DFT results

orthorhombic CuGeO3 | B3LYP | spin moment of copper: 0.73 Bohr magnetons
Ba2YbTaO6 (space group Fm-3m) | PBE0 | atomic volume: 14.8 Å³ per atom; vs measured: volume 14.77 Å³/atom (diffraction)